DFT results

When AuAlS2 [P4/mmm] (biaxial ε_∥ = +1%, (010) plane) is calculated with rev-vdW-DF2, the volume is 18 Å³/atom. We ran PET-MAD-S 1.6 (machine-learned potential) on Si5GeN8 [Cc] (-0.8% strain applied along the [100] axis) and found that its volume is 11 Å³/atom. When Ga2AlN3 [P63mc] (-2% biaxial strain in the (10-10) plane) is calculated with PBEsol, the volume is 11 Å³/atom. When ZrRu3C [Pm-3m] is calculated with PBE, the volume is 14 Å³/atom. When HfSiCSn [P3m1] is calculated with SevenNet-l3i5 (machine-learned potential), the volume is 19 Å³/atom. When CdZn2O3 [Cm] (+0.75% uniaxial strain along [100]) is calculated with PET-OMat-S (machine-learned potential), the volume is 14 Å³/atom. We ran optB88-vdW on B2NP [R3m] (biaxial ε_∥ = +1.5%, (0001) plane) and found that its volume is 9 Å³/atom. We ran PBEsol on Y2Sc2InN5 [C2/m] and found that its volume is 13 Å³/atom. When VAg3 [Pm-3m] (+0.5% strain applied along the [111] axis) is calculated with PBE, the volume is 18 Å³/atom. When PtNiTe2 [R3m] (biaxial ε_∥ = +0.75%, (0001) plane) is calculated with optB88-vdW, the volume is 22 Å³/atom. When Co2NCl [P3m1] is calculated with PET-OMat-S (machine-learned potential), the volume is 13 Å³/atom. We ran PET-OMat-S (machine-learned potential) on Zn2Hg2S2TeSe [Pm] and found that its volume is 27 Å³/atom. When Sn3PbSe2Te2 [I4/mmm] (biaxial ε_∥ = -1.5%, (001) plane) is calculated with optB88-vdW, the volume is 31 Å³/atom. We ran PBEsol on InAlO3 [R32] (+1.5% strain applied along the [1-100] axis) and found that its volume is 11 Å³/atom. As measured, TiSe2 (P-3m1) at ambient pressure has a volume of 21.60 Å³/atom (diffraction). When titanium(IV) selenide [P42/nmc] (under 8 GPa) is calculated with PBEsol, the volume is 19 Å³/atom. As measured, unstrained ZnO (P63mc) has a volume of 11.90 Å³/atom (298 K, diffraction). We ran PET-OMat-S (machine-learned potential) on zinc-blende ZnO (biaxial ε_∥ = -1.5%, (111) plane) and found that its volume is 12 Å³/atom.